DFT results

PBE+D3(BJ) gives ordered MoS$_{0.75}$Te$_{1.25}$ [Pm] (+3% isotropic strain within the (001) plane) a density of states within about 0.4 eV of the Fermi energy of 0.399 states/eV per atom, a strain-induced change in total energy of 19.76 meV per atom and an average in-plane stress (tensile positive) of 4.923 GPa.
PBE predicts that GdTl3 [Pm-3m] has a bulk elastic modulus of 44 GPa.
PBE predicts that a sheet of WMoSe4 has a calculated bandgap of 1.47 eV.
PBEsol gives TaVN2 [P-6] a density of states within about 0.4 eV of the Fermi energy of 0.244 states/eV per atom.
LDA predicts that Ge2 Pd1 Pt3 Si2 [Pm] (+2.4% isotropic strain within the (001) plane) has a density of states within about 0.2 eV of the Fermi energy of 0.261 states/eV per atom.
PBEsol predicts that Pd2Si [P63/mmc] has a density of states within about 0.2 eV of the Fermi energy of 0.465 states/eV per atom.
PBEsol gives ordered PbS$_{0.2}$Te$_{0.8}$ [I4/mmm] (at 3 GPa) a unit cell dimension a of 4.410 Å, a c of 31.07 Å, a ρ of 8.675 g/cm3, an average nearest-neighbour interatomic distance of 3.049 Å, a shortest bond length from Pb to its first coordination sphere of 2.878 Å and a longest Pb–neighbour distance in the first coordination sphere of 3.219 Å.
PET-OMat-S (machine-learned potential) gives Mo2 Nb1 [P$\bar{3}$m1] (shear strain of +1.5% between the [1$\bar{1}$00] and [0001] directions) a strain-induced change in total energy of 1.157 meV per atom and a shear stress component of 1.494 GPa.
PBEsol predicts that Mg2 O3 Zn1 [P$\bar{3}$m1] (+0.8% [0001] uniaxial strain) has a lowest zone-center optical phonon frequency (negative if imaginary) of 134.4 cm^-1, a relative permittivity ε$_r$ (electronic contribution, averaged over directions) of 3.805, an orientationally averaged refractive index in the long-wavelength limit of 1.950 and a n$_e$ − n$_o$ of -0.016.
PBEsol gives Al3 B3 N8 Sc2 [Pm] (at 4 GPa) an effective mass of electrons of 1.20 mₑ.
PET-OMat-S+D3(BJ) (machine-learned potential) predicts that ordered In$_{0.75}$Ga$_{0.25}$Se [Cm] has a formation energy of -0.49 eV/atom.
r2SCAN gives ordered Ga$_{0.75}$Al$_{0.25}$Sb [P3m1] (shear strain of +0.75% between the [1$\bar{1}$00] and [11$\bar{2}$0] directions) an average nearest-neighbour interatomic distance of 2.656 Å, a shortest bond length from Al to its first coordination sphere of 2.659 Å and a longest Al–neighbour distance in the first coordination sphere of 2.686 Å.
rev-vdW-DF2 predicts that Br2 Cr2 I1 P1 [Pmm2] (spin polarization neglected) has a unit cell dimension a of 3.541 Å, a cell parameter along the b axis of 4.831 Å, a c of 7.473 Å, a ρ of 5.478 g/cm3 and an average nearest-neighbour interatomic distance of 2.453 Å.
rev-vdW-DF2 gives B1 barium selenide (+0.8% isotropic strain within the (001) plane) a cell volume per atom of 36.9 Å^3/atom. Experimentally, unstrained BaSe (Fm-3m) has a volume of 35.94 Å³/atom (diffraction).
GFN1-xTB (tight binding) predicts that ordered Ga$_{0.5}$Al$_{0.5}$P [P$\bar{4}$m2] (-1% isotropic strain within the (001) plane) has a strain-induced change in total energy of 1.455 meV per atom and an average in-plane stress (tensile positive) of -1.082 GPa.
PET-MAD-S 1.6 (machine-learned potential) predicts that Br2 N1 Na4 P1 [P3m1] has a stiffness matrix element C11 of 28.72 GPa, a stiffness matrix element C12 of 31.73 GPa, a stiffness matrix element C13 of 13.16 GPa, a stiffness matrix element C33 of 44.58 GPa and a stiffness matrix element C44 of 11.58 GPa.